Computed values

Formula	Symmetry	System	Functional	Result	measured
ordered W₀.₇₅Mo₀.₂₅Te₀.₂₅Se₁.₇₅	No. 6	(001) in-plane biaxial strain of +3%	PBE+D3(BJ)	a 6.159 Å; unit cell dimension b 3.398 Å; length of lattice vector c 12.31 Å; mass density 8.568 g/cm3; average distance from each atom to its closest neighbor 2.570 Å; minimum distance from Se to its nearest neighbors 2.511 Å	-
WP2	C2/m	+3% uniaxial strain along [001]	PBEsol	a 8.459 Å; unit cell dimension b 3.127 Å; length of lattice vector c 7.675 Å; mass density 9.286 g/cm3; average distance from each atom to its closest neighbor 2.383 Å; minimum distance from P to its nearest neighbors 2.192 Å	WP2 (alpha, monoclinic OsGe2-type, C2/m): a = 8.49, b = 3.162, c = 7.456 Å (single crystal, single-crystal X-ray diffraction, on the paper's own axes); unstrained WP2 (α, C2/m): density 9.3 g/cm³